r2SCAN+rVV10 run on LaNiRhSn2 (space group P4/nmm) finished: mean density of states in a window of roughly ±0.4 eV centred on EF = 0.517 states/eV per atom
PBEsol run on ordered Sn0.6Si0.3Ge0.1 (space group Cm, monoclinic) finished: computed band-gap energy = 0.0 eV
r2SCAN+rVV10 run on BeH2 (space group I-42d), (110) surface, 11.1 Å film finished: surface energy γ = 1.0 J/m^2
TM run on Pt-Pd-Al compound Pt8PdAl2 (space group C2/m, monoclinic), (100) face, 13.3 Å thick film finished: workfunction = 4.9 eV
PBEsol run on TiNbWAl (space group P4mm) finished: E_f = -0.2 eV/atom
r2SCAN run on zinc-blende BeSe (space group F-43m), Cr substituting for Be, 1 in 27 finished: cell length a = 5.194 angstrom, mean dopant-site bond length (CN = 4) = 2.440 angstrom, lattice volume change on a per-atom basis = 1.513 %
PBEsol run on double perovskite RuLa2NaO6, Sr atom occupying a La lattice site (SrLa), 1-in-8 replacement (remark: not the ground state) finished: net spin magnetisation per cell = 11 μB, maximum spin magnetic moment on a single atom = 1.483 μB
r2SCAN run on hafnium chromium nitride (HfCrN) (space group P4/nmm, tetragonal), (100) face, 9.3 Å thick film (remark: doubtful) finished: workfunction = 4.0 eV
r2SCAN+D3(BJ) run on Mo3S2Se3Te (space group Cm), sheet, 1 layer (remark: doubtful) finished: hole effective mass mh* harmonically averaged over directions = 6.529 mₑ
PBEsol run on HfGeO4 (space group I41/amd, tetragonal) finished: atomic volume = 12 Å3/atom; vs experimental value: HfGeO4 (I41/a): volume = 10.34 Å³/atom (diffraction)
HSE06 run on ordered Ga0.75Al0.25As0.75Sb0.25 (space group R3m, rhombohedral), (11-20) face, 8.2 Å thick film finished: computed lowest direct bandgap = 1.899 eV
SCAN+rVV10 run on Pt8Ge (space group I4/mmm), (100) surface, 12.4 Å film finished: workfunction = 5.3 eV
optPBE-vdW run on plutonium chloride (PuCl3) (space group P63/m, hexagonal), neutral He in an interstitial position (He_i), 24 atoms per supercell (remark: doubtful) finished: mean density of states in a window of roughly ±0.4 eV centred on EF = 1.378 states/eV per atom, DOS spin polarization near EF = 100 %
MACE-MPA-0+D3(BJ) (machine-learned potential) run on YScCu2O4 (space group P-3m1), (11-20) surface, 5.0 Å film finished: surface energy γ = 1.3 J/m^2
MACE-MPA-0 (machine-learned potential) run on hafnium vanadium phosphide (HfV2P) (space group Cmcm, orthorhombic) finished: atomic volume = 15 Å3/atom
mTASK run on W-Al compound WAl, slab cut parallel to the (001) plane, roughly 12 Å in thickness, a {100} face of the cubic parent, outermost aluminum substituted with silicon finished: mean density of states in a window of roughly ±0.2 eV centred on EF = 0.354 states/eV per atom